wurtzite CdS (-2.4% (0001) biaxial strain, out-of-plane dimension fixed) was studied in LDA, where its strain energy E_s equals 13.11 meV per atom and its mean in-plane normal stress in the tension-positive convention equals -3.748 GPa.
Within rigid-ion Morse (force field), ordered Ba0.5Sr0.5TiO3 (No. 123) (uniaxial [001] strain of +1.5%) is found to have a strain energy E_s of 1.216 meV per atom and an applied uniaxial stress (σ > 0 for tension) of 2.083 GPa.
ordered Ga3.5Al0.5NAs3 (No. 160) (keeping the Ga7AlN2P6 lattice) was studied in GGA-PBE, where its mean nearest-neighbor separation equals 2.220 angstrom and its average distance from the As site to its 4 nearest neighbors equals 2.349 angstrom.
Within SevenNet-l3i5 (machine-learned potential), Sn2Ni2CuAg3 (No. 115) (uniaxial [100] strain of -0.8%) is found to have a strain energy E_s of 0.178 meV per atom and an applied uniaxial stress (σ > 0 for tension) of -0.436 GPa.
Zn4CdMgS6 (No. 160) (+1% (11-20) biaxial strain, out-of-plane dimension fixed) was studied in LDA, where its reciprocal of the direction-averaged inverse hole effective mass equals 0.539 m_e, its strain energy E_s equals 1.880 meV per atom and its mean in-plane normal stress in the tension-positive convention equals 1.717 GPa.
Within GGA-PBEsol, a 2D sheet of GeSe (+1% in-plane biaxial strain) is found to have a lowest zone-center optical phonon frequency (negative if imaginary) of 70.36 cm-1.
ordered GaP0.5As0.5 (No. 31) (uniaxial [010] strain of +1.6%) was studied in PET-MAD-S 1.6 (machine-learned potential), where its atomic volume equals 21.7 A^3/atom.
Within GGA-PBE, BiFeSrBaSe6 (No. 216) (P = 1 GPa) is found to have a DOS within ~0.2 eV of E_F of 0.868 states/eV per atom, a near-E_F spin polarization of -24.93 % and a largest local spin magnetic moment μ_spin of 2.528 μ_B.
Within PET-OMat-S (machine-learned potential), ScAlO3 (R3c) is found to have an atomic volume of 10.0 A^3/atom. Measurements on ScAlO3 (Pnma) find a volume of 9.30 Å³/atom (283 K, diffraction).
Within rev-vdW-DF2, ZnC2S4 (No. 14) (uniaxial [001] strain of -1%) is found to have an atomic volume of 18.4 A^3/atom.
CoN (No. 216) (uniaxial [111] strain of -1.2%) was studied in LDA, where its DOS within ~0.2 eV of E_F equals 0.690 states/eV per atom, its ⟨v_F⟩ equals 5.112 10⁵ m/s, its strain energy E_s equals 0.820 meV per atom and its applied uniaxial stress (σ > 0 for tension) equals -2.320 GPa.
ordered Sc0.25Ga0.25Al0.5N (No. 8) was studied in MACE-MPA-0 (machine-learned potential), where its E_f equals -1.22 eV atom⁻¹.
Within r²SCAN, CrNb2WN4 (No. 164) (remark: not the ground state; doubtful: it includes the strain energy of another functional's geometry) is found to have an E_f of -0.88 eV atom⁻¹.
Mg6N2PSb (No. 123) was studied in GGA-PBEsol, where its atomic volume equals 15.3 A^3/atom.
ordered Sc0.5In0.5N (No. 123) (uniaxial [110] strain of -1%) was studied in GGA-PBEsol (remark: without LO-TO splitting), where its highest-frequency Γ mode without LO–TO splitting equals 505 cm-1.
Fe6CoPt (P4/mmm) (-3.6% uniaxial strain along [110]) was studied in GGA-PBE, where its average lateral strain equals 1.366 %.
ordered Ta0.5Nb0.5C (No. 12) was studied in GGA-PBE, where its lattice parameter a equals 10.51 angstrom, its unit-cell parameter b equals 3.167 angstrom, its c lattice constant equals 8.947 angstrom, its density ρ equals 11.01 g/cm³, its mean nearest-neighbor separation equals 2.224 angstrom and its lattice angle β of the conventional cell equals 115.2 °.
Li2NbOsO6 (R3) was studied in SevenNet-0 (machine-learned potential), where its atomic volume equals 10.7 A^3/atom.
Within GGA-PBEsol, rock-salt MgSe (Fm-3m) is found to have a static relative permittivity of 17.2.
InAlPAs (R3m) (-1.5% biaxial strain in the (0001) plane, other dimensions held) was studied in SevenNet-l3i5 (machine-learned potential), where its strain energy E_s equals 5.010 meV per atom and its mean in-plane normal stress in the tension-positive convention equals -2.228 GPa.
Sn4Ge2SeTe5 (No. 156) (ε_biax = +3% in the (0001) plane) was studied in GGA-PBE (remark: doubtful), where its electron band mass equals 0.19 m_e.
ordered MoSe0.5Te1.5 (No. 156) (uniaxial [0001] strain of +0.8%) was studied in rev-vdW-DF2, where its strain energy E_s equals 0.138 meV per atom and its applied uniaxial stress (σ > 0 for tension) equals 0.351 GPa.
willemite-II Si3N4 (No. 220) was studied in GGA-PBEsol, where its lattice parameter a equals 6.455 angstrom, its density ρ equals 3.465 g/cm³ and its mean nearest-neighbor separation equals 1.747 angstrom. In the lab, Si3N4 (phase not stated) shows a density of 3.184 g/cm³.
Within EAM (force field), AlCuAg (No. 156) is found to have a G_VRH of 37.21 GPa, an isotropic Young's modulus in the Voigt–Reuss–Hill (VRH) scheme of 101.2 GPa, an elastic stiffness coefficient c11 of 180.6 GPa, an elastic stiffness coefficient c12 of 95.31 GPa, an elastic stiffness coefficient c13 of 84.26 GPa and an elastic stiffness coefficient c33 of 192.5 GPa.